At the PET-OMAD-S (machine-learned potential) level, ordered Cd0.2Hg0.4Zn0.4Se (R3m, No. 160) shows an atomic volume of 26.0 Å³/atom.

In experiments on unstrained NiTiO3 (R-3), the highest zone-centre phonon is 705 cm⁻¹ (powder, Raman spectroscopy). According to DFT-PBEsol, ilmenite-type nickel titanium oxide (under uniaxial strain of -1.5% in the [0001] direction, other dimensions fixed) (remark: not the ground state; without LO-TO splitting) has a highest optical phonon frequency at Γ of 667 cm⁻¹.

According to DFT-PBEsol, In2GaAl2N5 (Cm) (remark: doubtful) has a direction-averaged hole mass m_h (harmonic mean) of 0.394 mₑ.

According to rVV10, Cu3Ta (Pm-3m, No. 221) has a bulk elastic modulus of 157 GPa.

At the PET-MAD-S 1.6 (machine-learned potential) level, YZrCu2Al2 (P-6m2) shows a softest optical mode frequency at q = 0 (negative if unstable) of 118.7 cm⁻¹.

According to DFT-PBEsol, AsAuKRb (Ama2, No. 40) (under 1.5 GPa pressure) has an atomic volume of 28.5 Å³/atom.

At the HISS level, AgCuO10S4 (P-1, No. 2) (at the lattice parameters of CuAgSe4O10) shows a net magnetization of 0.00 μB per atom.

According to WC, PtNiCuAl2 (Cm) has an atomic volume of 14.4 Å³/atom.

At the DFT-PBEsol level, CNNbW (Pmma, No. 51) shows an atomic volume of 10.3 Å³/atom.

At the DFT-r2SCAN level, ordered In0.25Ga0.75P0.5As0.5 (P3m1, No. 156) (under 2 GPa pressure) shows a softest optical mode frequency at q = 0 (negative if unstable) of 47.35 cm⁻¹.

At the DFT-r2SCAN level, Ag2LiMg4 (R-3m, No. 166) (at the lattice parameters of Mg4PdAg2) shows an ab-plane electron-phonon resistivity at room temperature of 5.207 μΩ-cm, a c-axis ρ_e-ph at room temperature of 9.853 μΩ-cm, a λ of 0.239 and a mean free path of electrons at room temperature of 21.59 nm.

According to MS-B86bl, MgMo2Rh3 (P4/mmm, No. 123) has an E_form of -0.27 eV per atom.

At the r²SCAN+rVV10 level, Br6Mo (R-3, No. 148) (under 8 GPa pressure) shows a softest optical mode frequency at q = 0 (negative if unstable) of 78.05 cm⁻¹.

According to DFT-HSE06, ordered AlTlTe0.5Se1.5 (P3m1, No. 156) has an E_form of -0.67 eV per atom.

At the DFT-HSE06 level, scandium niobate (ScNbO4) (Cmc2_1, No. 36) (+1.6% biaxial strain parallel to (001)) shows a softest optical mode frequency at q = 0 (negative if unstable) of 28.17 cm⁻¹.

Experiment gives In (I4/mmm) a density of 7280 kg/m³ (face-centered tetragonal, 293 K). According to DFT-PBEsol, body-centered tetragonal indium has a D_calc of 7.466 g/cc, a ⟨d_NN⟩ of 3.188 Å and a minimum distance from In to any other atom of 3.188 Å.

According to DFT (LDA), Ba2LaO6Ru (P-1, No. 2) (remark: not the ground state) has a calculated band-gap energy of 0.00 eV.

At the DFT-r2SCAN level, RbCsMgBr4 (I4mm) shows an atomic volume of 35.8 Å³/atom.

According to DFT (LDA), AsKS2 (P-3m1, No. 164) has an atomic volume of 21.7 Å³/atom.

According to DFT-PBEsol, NiSn4 (I4/mmm, No. 139) has a softest optical mode frequency at q = 0 (negative if unstable) of 30.04 cm⁻¹.

According to vdW-DF-C09, ZnLaPtAu (R3m) has an average DOS within approximately ±0.2 eV of the Fermi level of 0.447 states/eV per atom and a mean magnitude of the group velocity on the Fermi surface of 6.178 10⁵ m/s.

At the DFT-r2SCAN level, CaSe2Y (P4/mmm, No. 123) shows a Debye temperature from elastic constants of 340.3 K.

According to WC, Ca2HfN4Nb (P2/m, No. 10) has an average DOS within approximately ±0.2 eV of the Fermi level of 0.220 states/eV per atom.

According to MACE-MPA-0 (machine-learned potential), ordered Sr0.5Ca0.5SnO3 (Amm2, No. 38) has an isotropic aggregate V_S of 3.307 km s⁻¹ and a Debye temperature from elastic constants of 464.0 K.